DFT (r2SCAN) gives GaPbBaF7 (space group #2) a volume of 15 Å³/atom.

r²SCAN+rVV10 gives RbScTe2 (space group R-3m) a volume of 34 Å³/atom.

Measurements on CsCl (Pm-3m) find a volume of 34.84 Å³/atom (diffraction). r²SCAN+rVV10 predicts that alpha-CsCl (space group #221) has a volume of 34 Å³/atom.

DFT (PBE) predicts that LaTc4Si2 (space group Cmmm) has a volume of 17 Å³/atom.